| Crystal | Space group | Method | Remark | Formation energy per atom [eV per atom] | measured |
|---|---|---|---|---|---|
| HgF | I4/mmm, No. 139 | HSE06 | - | -1.3 | formation enthalpy -485 kJ/mol for Hg2F2, or -1.257 eV/atom |
| Heusler Ru2MnGa | Fm-3m | revPBE+D3 | - | -0.3 | - |
| Ba2InSbSe5 | Cmc21, No. 36 | PBE | - | -1.2 | - |
| CsSbSe2 | P21/c, No. 14 | r²SCAN0 | - | -0.9 | - |
| M'-type YTaO4 | - | r2SCAN | - | -3.6 | formation enthalpy -2067 kJ/mol, or -3.571 eV/atom (M' monoclinic, powder, 298 K, oxide melt solution calorimetry with literature oxide enthalpies) |
| hexagonal P4O10 | - | B3LYP | - | -2.0 | formation enthalpy -2984 kJ/mol, or -2.2091 eV/atom (hexagonal, single crystal, 298.15 K, relative to white phosphorus) |
| BaSrTi2O6 | Fm-3m, No. 225 | r²SCAN+D3 | - | -3.5 | - |
| tetragonal V5Si3 | - | r²SCAN+rVV10 | - | -0.6 | formation enthalpy -395 kJ/mol |
| PbO | P4/nmm, No. 129 | PBEsol | - | -1.1 | formation enthalpy -219 kJ/mol (litharge, 298 K) |
| half-Heusler HfCoSb | - | RPBE | - | -0.6 | - |
| Co2MnSn | Fm-3m, No. 225 | revPBE | - | -0.1 | formation enthalpy -62.41 kJ/mol (powder, 298 K, high-temperature direct synthesis calorimetry) |
| KCu4AsS4 | P21, No. 4 | MS2 | - | -0.3 | - |
| TeCl4 | C2/c | B3LYP | it relaxed far from the starting structure | -0.6 | formation enthalpy -326.4 kJ/mol (298 K) |
| trogtalite (CoSe2) | - | r²SCANh | - | -0.4 | formation enthalpy -105.5 kJ/mol (298.15 K, selected mean of calorimetric and electrochemical cell values) |
| Tl3PS4 | Pnma | optB86b-vdW | - | -0.4 | - |
| Ca3Cr2Si3O12 | Ia-3d | revPBE+D3 | - | -2.8 | formation enthalpy -6034.6 kJ/mol (uvarovite, 298 K) |